Calculated properties

| crystal | space group | case | measured | theory | remark | result |
|---|---|---|---|---|---|---|
| CsZnInCl6 | P312 | - | - | DFT-PBEsol | doubtful | reciprocal of the direction-averaged inverse hole effective mass 2.997 mₑ |
| InGa4N2As3 | R3m | - | - | PET-OMat-S (machine-learned potential) | - | heat of formation 0.00 eV/atom |
| LiSb3O4F2 | Amm2 | - | - | r2SCAN+D4 | - | heat of formation -1.77 eV/atom |
| C4H6N2Te2Ge | Pmmn | - | - | r2SCAN+D3(BJ) | without LO-TO splitting | top zone-centre optical mode 3160 cm^-1 |
| ScSn2N3 | P-3m1 | - | - | PET-OMAD-S (machine-learned potential) | - | elastic modulus C44 53.13 GPa; Voigt-Reuss-Hill Poisson ratio ν_VRH 0.315; polycrystalline P-wave velocity 5.951 km s⁻¹; transverse sound velocity vt of the polycrystalline aggregate 3.094 km s⁻¹; Debye temperature (elastic) 438.2 K |
| Ru7Pt | P4/mmm | - | - | DFT-r2SCAN | - | spectral reflectance at 589 nm 75.17 %; absorption index k at 589 nm 6.049; n(193 nm) 0.754; absorption index k at 193 nm 2.349 |
| Li2GeCl4 | I4/mmm | - | - | r2SCAN+rVV10 | - | reciprocal of the direction-averaged inverse hole effective mass 0.178 mₑ |
| TaMoCo5Ru | P4/mmm | - | - | DFT (LDA) | - | D(E) averaged from about 0.2 eV below to about 0.2 eV above EF 0.983 states/eV per atom |
| BeCdZn2TeSe3 | Pm | - | - | DFT-HSE06 | - | calculated band gap Eg 1.39 eV |
| BaBiPO6 | P312 | - | - | DFT-PBEsol | - | average volume per atom 14.5 Å³/atom |
| Mg4CdZnS6 | P2/m | - | - | optB88-vdW | doubtful: it includes the strain energy of another functional's geometry | heat of formation -1.31 eV/atom |
| Sn2SiSe3S | Cm | Cm-type order, 56% pairs of dissimilar atoms | - | DFT-PBEsol | - | calculated band gap Eg 0.30 eV |
| LaSO | Cmce | [100]–[001] shear strain: +3.6% | - | B3PW91 | - | calculated minimum direct band gap 3.602 eV; E_strain 2.349 meV/atom; shearing stress (τ) 1.064 GPa |
| In2Se | P-3m1 | - | - | DFT-HSE06 | - | D(E) averaged from about 0.2 eV below to about 0.2 eV above EF 0.271 states/eV per atom; Fermi-surface average of vF 9.926 10⁵ m/s |
| CoPdAu2In | P3m1 | uniaxial strain ε = -2% along [0001] | - | DFT-r2SCAN | - | average volume per atom 18.1 Å³/atom |
| Pb2STe | C2/m | - | - | SevenNet-l3i5 (machine-learned potential) | - | K0 42 GPa |
| Zr4PtGa | I422 | - | - | PET-OMAD-S (machine-learned potential) | - | frequency of the lowest Γ-point optical mode (negative values denote imaginary frequencies) 80.78 cm^-1 |
| ordered Ga0.5Al0.5S | P-6m2 | - | - | r2SCAN+D3(BJ) | - | K0 35 GPa |
| YTiAu6 | Pmm2 | - | - | mBEEF | - | calculated band gap Eg 0.00 eV |
| Sb2S3 | - | sheet, uniaxial ε = +0.8% along the shortest lattice translation | - | DFT-PBEsol | - | E_strain 0.367 meV/atom; uniaxial membrane stress (negative in compression) 0.349 N/m |
| Ti4CN | I-4m2 | - | - | RPA@r2SCAN | - | heat of formation -0.97 eV/atom |
| BaPbTaNbO6 | F-43m | - | - | DFT-PBEsol | without LO-TO splitting | top zone-centre optical mode 739 cm^-1 |
| C6H11NSe5 | P1 | 2 GPa | - | r2SCAN+D3(BJ) | doubtful | reciprocal of the direction-averaged inverse hole effective mass 2.646 mₑ |
| Sn7S2Se2Te3 | C2/m | uniaxial strain ε = +3% along [100] | - | PET-OMAD-S (machine-learned potential) | - | E_strain 5.387 meV/atom; uniaxial tensile stress (negative in compression) 1.935 GPa |
| ordered YTe0.5S0.5 | R-3m | - | - | DFT-PBEsol | - | K0 82 GPa |
| MgCd4Zn2Te7 | Imm2 | +2% uniaxial strain along [100] | - | DFT-r2SCAN | - | cell parameter a 4.614 angstrom; cell parameter along the b axis 4.526 angstrom; c-axis lattice parameter 44.61 angstrom; ρ 5.340 g/cm3; ⟨dNN⟩ 2.763 angstrom; shortest bond length from Zn to its first coordination sphere 2.684 angstrom |
| CuAg3Au3In3 | P3m1 | on the lattice of CuNi3Au3In3 | - | DFT-PBEsol | - | D(E) averaged from about 0.2 eV below to about 0.2 eV above EF 0.317 states/eV per atom |
| Mg3HfTi2Ag6 | Cmmm | uniaxial strain ε = +2% along [100] | - | DFT-HSE06 | - | D(E) averaged from about 0.4 eV below to about 0.4 eV above EF 0.438 states/eV per atom; spin polarization P close to the Fermi level 7.37 %; max. atomic spin moment ms 1.196 Bohr magnetons |
| zinc-blende CdSe | F-43m | +1.6% equibiaxial strain in (110) | CdSe (F-43m): electron mass 0.119 m_e (film, doped, 10.5 nm, 4.2 K, cyclotron resonance) | DFT-HSE06 | - | electron effective mass 0.11 mₑ |
| NbRuCoTi | F-43m | - | - | RPA@PBEsol | not the ground state; doubtful: it includes the strain energy of another functional's geometry | heat of formation -0.30 eV/atom |
| Cu2CdIn2Se5 | Cm | - | - | SG4 | - | average volume per atom 24.9 Å³/atom |
| MgZrPdCd | F-43m | - | - | DFT-r2SCAN | - | frequency of the lowest Γ-point optical mode (negative values denote imaginary frequencies) 86.12 cm^-1 |